Within r2SCAN+rVV10, O12 Ra1 Sr3 Ti4 in I4mm, No. 107 is found to have a density of 5.92 g/cm³, an energy above competing phases of 14 meV/atom and a cohesive energy of 6.54 eV/atom.
Sc31ZrAg32 in Im-3m was studied in PBEsol, where its volume equals 19.4 Å³ per atom.
Within r2SCAN+rVV10, double perovskite Sr₂NdBiO₆ is found to have a volume of 15.4 Å³ per atom. As measured, Sr2NdBiO6 (P21/c) has a volume of 15.40 Å³/atom (diffraction).
Within r2SCAN, an Al1 Ca1 Cu2(0001) slab in R3̄m, No. 166 is found to have a work function of 2.61 eV.
Within r2SCAN, monoclinic Nb₁₂WO₃₃ is found to have a volume of 13.9 Å³ per atom.
Within r2SCAN, V3SiC2 in P63/mmc is found to have a net magnetic moment of 0.00 μB per atom.
Ba3 S7 Sb2 in C2/c, No. 15 was studied in r2SCAN+rVV10, where its bulk modulus equals 29 GPa.
Within PBEsol, a Mo1 Zn7(100) slab in Fm3̄m, No. 225 is found to have a surface energy of 1.40 J/m².
Within r2SCAN+rVV10, Ba4Sr3Zn in Cm is found to have a density of 3.34 g/cm³ and a cohesive energy of 2.07 eV/atom.
Ag16Sn7ReTe8S16 in Fmm2 was studied in r2SCAN+rVV10, where its net magnetic moment equals 0.00 μB per atom.
Within r2SCAN, Ge2 Pd3 in Cmcm, No. 63 is found to have a calculated band gap of 0.00 eV.
Within the study of doping limits (r2SCAN, against HSE06's band edges), Ag2 O3 in Fdd2, No. 43 is found to have a n-type doping limit below the conduction-band bottom of -1.31 eV, a p-type doping limit above the valence-band top of 0.69 eV and a lower doping limit of -1.31 eV.
Al1 N1 O2 Zn2 in Cmc2₁, No. 36 was studied in HSE06, where its calculated band gap equals 3.31 eV.
Ba2 Ga6 O11 in Pnnm, No. 58 was studied in r2SCAN, where its depth of the self-trapped hole's level equals 2.19 eV and its hole self-trapping energy equals 0.99 eV.
Ca1 O6 V3 in P4₂/nmc, No. 137 was studied in r2SCAN, where its calculated band gap equals 0.00 eV.
Within r2SCAN, Ca1 Ga3 Ir1 in Pm3̄m, No. 221 is found to have a bulk modulus of 103 GPa.